DFT results

We ran PBE0@PBE on hexagonal ordered Cd0.5Zn0.5S (P63mc, no. 186) (ε_biax = +2% in the (10-10) plane) and found that its calculated band gap is 3.0 eV.

We ran r2SCAN on rhombohedral GaCuOTe (R3m, no. 160) (under an applied pressure of 2 GPa) (remark: doubtful) and found that its mean Fermi velocity is 6.037 10⁵ m/s.

We ran PBEsol on monoclinic intermetallic Au3Ag2Sn (C2/m, no. 12) (ε_biax = -0.5% in the (001) plane) and found that its volume is 18 Å³/atom.

When monoclinic Mo3WS5Se3 (Pm, no. 6) (+3% [010] uniaxial strain) is calculated with PBE+D3(BJ) (remark: without LO-TO splitting), the highest zone-center phonon frequency is 433 cm-1.

When PbTiO3 (Pm-3m) (at 20 GPa) is calculated with PET-OMat-S (machine-learned potential), the volume is 11 Å³/atom. Measurements on PbTiO3 (P4mm) at ambient pressure find a volume of 12.63 Å³/atom (diffraction).

When a 2D sheet of WSeTe is calculated with PBEsol (remark: doubtful), the electron affinity is 3.2 eV.

When tetragonal iron aluminum carbide Fe6Al2C (P4/mmm, no. 123) is calculated with MACE-MPA-0 (machine-learned potential), the lowest optical phonon at the zone centre (negative if imaginary) is 157.4 cm⁻¹.

We ran PBEsol on orthorhombic zirconium tantalum niobium nitride ZrTaNbN3 (Amm2, no. 38) and found that its formation energy is -1.5 eV/atom.

We ran PBE on β-silicon nitride (ε_biax = +1.5% in the (0001) plane) and found that its lattice constant a is 7.776 Å, its lattice constant c is 2.909 Å, its density is 3.058 g/cm³, its mean distance to the nearest neighbour is 1.756 Å, its shortest distance from N to its first shell of neighbours is 1.755 Å and its longest distance from N to its first shell of neighbours is 1.766 Å. Measurements on unstrained Si3N4 (β, P63/m) find a = 7.608, c = 2.911 Å and a density of 3200 kg/m³.

When monoclinic tantalum niobium vanadium oxide Ta2NbVO10 (Pm, no. 6) (ε_biax = -1% in the (100) plane) is calculated with PBE, the calculated band gap is 1.4 eV.

We ran PBE+U on monoclinic V2PO5 (C2/c, no. 15) and found that its net magnetic moment is 0.6 μB/atom. Measurements on VP0.5O2.5 (alloy, C2/c) find a saturation moment per atom of 0.0675 μB (2 K, magnetisation).

We ran PBEsol on rhombohedral intermetallic TiMoCo4 (R-3m, no. 166) and found that its formation energy is -0.2 eV/atom.